Computed values

compound; space group; case; observed; theory; heat of formation [eV atom⁻¹]
CsO6ScSe2; Pnma, No. 62; -; -; PBE+D3; -1.80
NaI; Fm-3m; -; formation enthalpy = -287.9 kJ/mol (298 K, thermochemical table); r2SCAN0; -1.55
rock-salt TmTe; Fm-3m; 4f electrons in the valence; -; PBE+U; -1.59
rhenium heptoxide (Re2O7); P2_12_12_1, No. 19; -; formation enthalpy = -297.5 kcal/mol (298 K); r2SCAN+rVV10; -1.65
double perovskite barium magnesium tungstate; Fm-3m, No. 225; -; -; HSE06; -2.79
GaY; Cmcm, No. 63; -; formation enthalpy = -140 kJ/mol (powder, high-temperature direct synthesis calorimetry); rev-vdW-DF2; -0.69
Cs2MgSe8Sn3; P2_12_12_1, No. 19; -; -; r2SCAN+D3; -0.89
CdI6Tl4; P4/mnc, No. 128; -; -; AM05; -0.58